Computed values

Experimentally, ZnTe (F-43m) at ambient pressure has a volume of 28.22 Å³/atom (diffraction). We ran SevenNet-l3i5+D3(BJ) (machine-learned potential) on cubic zinc telluride in F-43m (at 0.5 GPa) and found that its V/N is 28 Å3/atom.

When L12 AlCu3 in Pm-3m is calculated with DFT-PBEsol, the V/N is 12 Å3/atom.